{"compound": "RbCd4S4Cl", "space_group": "P3m1", "method": "r2SCAN meta-GGA", "total magnetic moment per atom [μB/atom]": 0.00}
{"compound": "U2CoSb4", "space_group": "P-4m2", "observed": "UCo0.5Sb2 (alloy, P4/nmm): saturation moment per atom = 0.3171 μB (1.9 K, spontaneous magnetization along the easy axis)", "method": "r²SCAN+rVV10", "total magnetic moment per atom [μB/atom]": 0.00}
{"compound": "Mn3CoTlO8", "space_group": "Cm", "method": "r²SCAN+rVV10", "total magnetic moment per atom [μB/atom]": 0.00}
{"compound": "AgBSeS", "space_group": "I2_12_12_1", "method": "r²SCANh", "total magnetic moment per atom [μB/atom]": 0.00}
{"compound": "ReCu3La4O12", "space_group": "R3m", "method": "r2SCAN meta-GGA", "remark": "the magnetic order is undecided", "total magnetic moment per atom [μB/atom]": 0.10}
{"compound": "Rb2Pb(SeO4)2", "space_group": "R-3m", "method": "r2SCAN meta-GGA", "total magnetic moment per atom [μB/atom]": 0.00}
{"compound": "Mn3NaO6", "space_group": "P1", "method": "GGA-PBE", "total magnetic moment per atom [μB/atom]": 0.50}
{"compound": "GaNaSeS", "space_group": "Cc", "method": "r²SCAN+rVV10", "total magnetic moment per atom [μB/atom]": 0.00}
{"compound": "Ga3Ag5Mg", "space_group": "R-3c", "method": "GGA-PBE", "total magnetic moment per atom [μB/atom]": 0.00}
{"compound": "V5O12", "space_group": "Imm2", "method": "r2SCAN meta-GGA", "total magnetic moment per atom [μB/atom]": 0.00}
{"compound": "TaCr2", "space_group": "P63/mmc", "method": "GGA-PBE", "total magnetic moment per atom [μB/atom]": 0.00}
{"compound": "ZrCa3NaSe5", "space_group": "P-1", "method": "r²SCAN+rVV10", "remark": "the magnetic order is undecided", "total magnetic moment per atom [μB/atom]": 0.00}
{"compound": "Mn2MgSrGe2", "space_group": "P4/nmm", "method": "r2SCAN meta-GGA", "total magnetic moment per atom [μB/atom]": 0.00}
{"compound": "FeMnKF7", "space_group": "C2/c", "method": "r²SCAN+U", "total magnetic moment per atom [μB/atom]": 0.00}
{"compound": "KMnBr3", "space_group": "Pnma", "method": "r²SCAN+U", "remark": "the magnetic order is undecided", "total magnetic moment per atom [μB/atom]": 0.00}
{"compound": "HgTi2N2Cl4", "space_group": "Pc", "method": "r²SCAN+rVV10", "total magnetic moment per atom [μB/atom]": 0.00}